Computed values

Compound  Space group  observed  Method  Remark  ε(0)
double perovskite WCoBa2O6  -  Ba(Co0.5W0.5)O3 (alloy, Fm-3m): static permittivity 19 (ceramic, microwave frequency)  r2SCAN, with PBEsol+U's ε∞  -  23.5
VKO3  Pbcm, #57  static permittivity 9.5 (single crystal, along c)  r2SCAN+D4  -  11.4
wurtzite ZnO  P63mc  static permittivity 8.5 (wurtzite, 298 K)  r2SCAN0  -  7.8
Y3Fe5O12  Ia-3d  static permittivity 15.4 (garnet, 298 K, at 10 GHz, commercial ceramic, slight porosity)  r2SCAN+D3, with HSE06's ε∞  -  17.0
ZnBi2B2O7  Pba2, #32  static permittivity 18.5 (orthorhombic, single crystal, 298 K, component eps22, constant stress)  PBE0  -  20.7
magnesite (MgCO3)  -  static permittivity 8.1 (291 K, at 200 kHz)  DFT (LDA)  -  6.6
hambergite (Be2BO4H)  -  -  r2SCAN+D3  -  4.7
rock salt PbTe  -  static permittivity 400 (300 K, paraelectric; small-field value at 77 K about twice as large)  PBE+D3  -  171.0
FeBr2  P-3m1, #164  -  PBEsol+U  on the crystal relaxed again in that, with a U of 3.5 eV on Fe  6.9
AlGdO3 perovskite  Pnma, #62  static permittivity 18 (perovskite, ceramic, at microwave frequency)  DFT-PBE  -  21.4
chalcopyrite ZnSiAs2  I-42d, #122  -  r2SCANh  -  11.8
rock-salt SrS  Fm-3m  static permittivity 9.4  HSEsol  -  10.4
rhombohedral Bi2Te3  R-3m  static permittivity 290 (in the basal plane)  DFT-PBE  -  69.9
Al2MgO4 spinel  -  static permittivity 8.4 (spinel, single crystal, 100 Hz to 100 kHz)  revPBE+D3  -  8.2
LiH  Fm-3m, #225  static permittivity 13.2 (298 K, 6Li isotope)  r2SCANh  -  13.3
santarosaite (CuB2O4)  -  static permittivity 5.3 (tetragonal, ceramic, 293 K, terahertz time domain spectroscopy)  revPBE  -  8.1
cubic ZrBaO3  Pm-3m, #221  static permittivity 36 (cubic perovskite, ceramic, 300 K, dielectric spectroscopy)  DFT-PBE  -  80.7
pyrite FeS2  Pa-3  static permittivity 24.11  DFT-PBEsol  -  28.0
orthorhombic FeGdO3  -  -  DFT-HSE06  -  27.4
Bi4Si3O12  I-43d, #220  static permittivity 13.7 (single crystal, dielectric measurement versus frequency)  HSEsol  -  14.7
B1 CsF  -  static permittivity 8.108 (300 K)  r2SCAN+rVV10  -  7.7
TlCl  Pm-3m  static permittivity 32 (CsCl type (B2), at 0.5 to 1 MHz)  r2SCAN+rVV10  -  39.2
monoclinic double perovskite NbInSr2O6  -  NbInSr2O6 (phase not stated): static permittivity 26 (ceramic, microwave frequency)  r2SCAN+D4  -  24.2
gamma-CuBr  -  static permittivity 7.9 (300 K)  PBE0  -  6.5
EuWO4  I41/a  static permittivity 7.3 (scheelite type, at 450 kHz)  RPBE  -  14.5
nantokite (CuCl)  -  static permittivity 7.5 (cubic, point group -43m, 298 K)  PBE+D3  -  7.8
ZnTe  F-43m  static permittivity 9.67 (sphalerite)  r2SCAN0  -  9.6
manganocolumbite (Nb2MnO6)  -  static permittivity 20.9 (ceramic, at 6.8 GHz)  HSE06+D3  D3 may have made this false  21.9
FeHoO3 perovskite  -  -  revPBE  -  53.7
perovskite KZnF3  Pm-3m  static permittivity 8.6 (single crystal, infrared reflectivity at room temperature)  PBE+D3  -  9.7
corundum-type Ta2Mg4O9  P-3c1, #165  static permittivity 11.5 (corundum-type, ceramic, at microwave frequencies)  revPBE  -  13.8
beryllonite (BeNaPO4)  -  -  r2SCANh  -  6.3